Computed values

Task: estimate the r2SCAN result for Pd3Mg3Al2 [Pmm2] (on the lattice of Pd3Cd3Al2).
Answer: electronic density of states near the Fermi level (within about 0.2 eV) 0.333 states/eV per atom

In the lab, SiC (R3m) shows a = 3.08, c = 129 Å (51R) and a density of 3.218 g/cm³ (51R, 300 K).
Q: What does r2SCAN give for 51R-SiC?
A: The a-axis length is 3.078 Å, the c-axis length is 128.4 Å, the mass density is 3.222 g/cm^3, the average nearest-neighbor distance is 1.885 Å, the shortest C–X distance (X in the first shell) is 1.884 Å and the distance from carbon to the furthest atom in its first coordination sphere is 1.894 Å.

Task: estimate the PBE result for HfZr2GeO8 [Imm2].
Answer: volume 12.2 Å³/atom

In experiments on MgZn2O3 (alloy, P63mc), the band gap is 3.99 eV (film, optical transmission).
Task: estimate the AM05 result for MgZn2O3 [P3m1] (P3m1 order with 17% unlike pairs).
Answer: calculated Eg^dir 1.401 eV

Q: What does PBE give for L10 NiCu?
A: The calculated bandgap energy is 0.00 eV.

Task: estimate the r2SCAN+D3(BJ)-ATM result for Janus SnSSe [P3m1].
Answer: elastic stiffness coefficient c13 10.40 GPa, elastic stiffness coefficient c33 25.27 GPa, elastic stiffness coefficient c44 8.20 GPa and Poisson's ratio (Voigt–Reuss–Hill average) 0.240

Q: What does revTPSS give for CaRu2SnO6 [R32] (remark: doubtful: it includes the strain energy of another functional's geometry)?
A: The heat of formation is -1.37 eV per atom.

Task: estimate the SevenNet-0 (machine-learned potential) result for the tungsten molybdenum chromium nitride W2MoCrN4 [P3m1].
Answer: volume 10.0 Å³/atom

Task: estimate the PBE result for the tantalum sulfide Ta2S5 [Pbam].
Answer: heat of formation -0.68 eV per atom

Experiment gives ZrTiO4 (alloy, Pbcn) a highest zone-centre phonon of 799 cm⁻¹ (Raman spectroscopy).
Q: What does r2SCAN give for the zirconium titanium oxide ZrTiO4 [Pmma] (remark: without LO-TO splitting)?
A: The highest Γ-point phonon frequency is 676 cm⁻¹.

Task: estimate the PBEsol result for YGaSc2Al2N6 [C2] (pressure: 6 GPa).
Answer: calculated bandgap energy 1.13 eV

Task: estimate the PBEsol result for Cd2STe [R3m].
Answer: volume 29.3 Å³/atom

Q: What does PBE give for SiC7 [P-43m] (-1% biaxial strain in the (001) plane)?
A: The static dielectric constant is 7.1.

Q: What does rVV10 give for H2CoO2 [C2/m]?
A: The net magnetization is 0.00 μ_B/atom.

Task: estimate the PBE result for AlPO4 [P63mc] (-1.2% biaxial strain in the (0001) plane).
Answer: (0001) out-of-plane strain 1.014 %

Task: estimate the WC result for CsTlAs2F12 [P-1] (-3.6% biaxial strain in the (001) plane) (remark: doubtful).
Answer: directionally averaged hole effective mass (harmonic mean) 5.534 m0